Simulation summary

BaGeF6 in #132 / DFT (r2SCAN) / volume: 15.1 Å³/atom [experiment: BaGeF6 (R-3m): volume 13.63 Å³/atom (diffraction)]